DFT results

formula, symmetry, system, method, remark, result, expt.
orthorhombic C3H3IO2, "Cmce, no. 64", at 2 GPa, vdW-DF-cx, -, direction-averaged hole mass mh (harmonic mean) 2.132 m₀, -
monoclinic LiAgIn2Se4, "C2, no. 5", -, AM05, -, theoretical Eg 0.9 eV, -
SrTa2O6, P-31m, +2.4% biaxial strain in the (10-10) plane, DFT (PBEsol), -, atomic volume 15 Å3/atom, unstrained SrTa2O6 (Pnma): volume 13.12 Å³/atom (diffraction)
monoclinic TlAsP2S6, "P2_1, no. 4", -, M05, -, theoretical Eg 3.9 eV, -
FeCo4Pt, F-43m, on the lattice of NbCo4Pt, MACE-MPA-0 (machine-learned potential), -, Hill-averaged shear modulus GH 88.02 GPa; E_VRH 227.9 GPa; second-order elastic constant C11 286.9 GPa; second-order elastic constant C12 133.7 GPa; second-order elastic constant C44 96.56 GPa; ν (Hill average) 0.294, -
FeRh2Ga, P4/mmm, -, PBEsol+DMFT, -, max. long-lived d moment (PM state) 2.969 μ_B; largest instantaneous d-shell magnetic moment 3.099 μ_B, -
trigonal Cd3Mg3S2Te4, "P3m1, no. 156", -, DFT-LDA, -, direction-averaged hole mass mh (harmonic mean) 0.303 m₀, -
triclinic C2H8Cl2N4Se2Zn, "P-1, no. 2", -, HSE06+D3, doubtful, direction-averaged hole mass mh (harmonic mean) 4.166 m₀, -
monoclinic Ge7C3, "Cm, no. 8", -, DFT (PBEsol), -, formation enthalpy 0.5 eV atom⁻¹, -
tetragonal cobalt zirconium hexafluoride, "I4/m, no. 87", -, hybrid DFT (HSE06), -, largest atomic spin magnetic moment 2.791 μ_B, -
monoclinic Al2Se5, "C2/m, no. 12", -, rVV10, -, theoretical smallest direct gap 1.384 eV, -
tetragonal IrRhGa4, "P4/mmm, no. 123", -, DFT (r2SCAN), -, formation enthalpy -0.5 eV atom⁻¹, -
tetragonal LiCd2GaS4, "I-4, no. 82", +1.5% biaxial strain in the (001) plane, GLLB-SC, -, electron band mass 0.25 m₀, -
hexagonal neptunium(III) fluoride, "P6_3/m, no. 176", -, SevenNet-0+D3(BJ) (machine-learned potential), -, second-order elastic constant C44 33.17 GPa; ν (Hill average) 0.323; longitudinal wave velocity of the polycrystalline aggregate 3.291 km s⁻¹; shear sound speed (polycrystalline) 1.684 km s⁻¹; Debye characteristic temperature from elastic data 225.2 K, -
monoclinic Ba2SrZr3O9, "Pm, no. 6", on the lattice of Ba2SrTi3O9, SCAN, -, electron band mass 0.61 m₀, -
cubic Cd3GeO, "Pm-3m, no. 221", -, DFT (PBEsol), without LO-TO splitting, highest-frequency Γ mode without LO–TO splitting 328 1/cm, -